First-principles data

Q: What does PBE+D3 give for a 2D slab of ordered InSe0.5S0.5 (remark: without LO-TO splitting)?
A: The highest phonon wavenumber at q = 0 (without LO–TO splitting) is 267 1/cm.

Task: estimate the r2SCAN+D3(BJ) result for ordered Ga0.75Al0.25Sb (space group P-4m2, tetragonal).
Answer: calculated electronic band gap 0.7 eV

Task: estimate the GGA-PBEsol result for w-indium nitride (under biaxial strain of -1.2% in the (11-20) plane) (remark: without LO-TO splitting).
Answer: highest phonon wavenumber at q = 0 (without LO–TO splitting) 569 1/cm
Experimentally, InN (F-43m) has a highest zone-centre phonon of 457 cm⁻¹ (film, Raman scattering).

Q: What does DFT-LDA give for Mo2SeTe3 (space group P3m1) (+2.4% biaxial strain in the (0001) plane, other dimensions held)?
A: The orientationally averaged effective hole mass (harmonic average) is 1.119 m_e.

Q: What does GGA-PBE give for NaP2BiSe6 (space group P21, monoclinic) (under biaxial strain of -0.5% in the (001) plane)?
A: The distance from Bi to its farthest first-shell neighbor is 3.177 Å and the εzz (z normal to the (001) plane) is 0.472 %.

Q: What does GGA-PBE give for InAu2Ca (space group Fm-3m, cubic) (with the lattice vectors of YAu2In) (remark: without LO-TO splitting)?
A: The highest phonon wavenumber at q = 0 (without LO–TO splitting) is 194 1/cm.

Task: estimate the GGA-PBE result for TiSiC2 (space group P63mc, hexagonal).
Answer: ρ_calc 3.495 g/cm3, mean nearest-neighbor separation 1.943 Å, lattice constant a 3.197 Å, c lattice constant 10.73 Å and ⟨d⟩ from the Ti site to its 4 NNs 2.027 Å

Q: What does GFN1-xTB (tight binding) give for GeSi6C (space group Pm, monoclinic)?
A: The DOS near EF (about ±0.2 eV) is 0.077 states/eV per atom.

Q: What does SevenNet-l3i5 (machine-learned potential) give for ZnCu3F8 (space group Cmmm, orthorhombic)?
A: The volume per atom is 12 Å^3/atom.

Task: estimate the GFN1-xTB (tight binding) result for rutile titanium dioxide (+2.4% axial strain in the [001] direction).
Answer: ΔE vs. the undeformed cell 3.869 meV per atom and tension-positive uniaxial stress 5.393 GPa

Q: What does GGA-PBE give for Pt2Cr4B (space group Fd-3m, cubic)?
A: The largest atomic spin magnetic moment is 2.150 Bohr magnetons.

Task: estimate the r2SCAN+rVV10 result for ordered WSe0.25Te1.75 (space group Pm, monoclinic) (+3.38% [001]/[010] shear strain).
Answer: DOS near EF (about ±0.4 eV) 0.244 states/eV per atom

Q: What does PET-OMat-S (machine-learned potential) give for BiTl2SbS4 (space group C2/m, monoclinic)?
A: The formation energy from the elements is -0.4 eV/atom.

Task: estimate the WC result for CuPt-ordered In0.5Ga0.5Sb.
Answer: volume per atom 32 Å^3/atom

Q: What does PBEsol+U give for ordered SrHf0.5Ti0.5O3 (space group Pmm2, orthorhombic)?
A: The electron effective mass m* is 1.63 m_e.

Q: What does PET-MAD-S 1.6 (machine-learned potential) give for Cd2PbF6 (space group I4/mmm, tetragonal) (under biaxial strain of +3% in the (001) plane)?
A: The volume per atom is 15 Å^3/atom.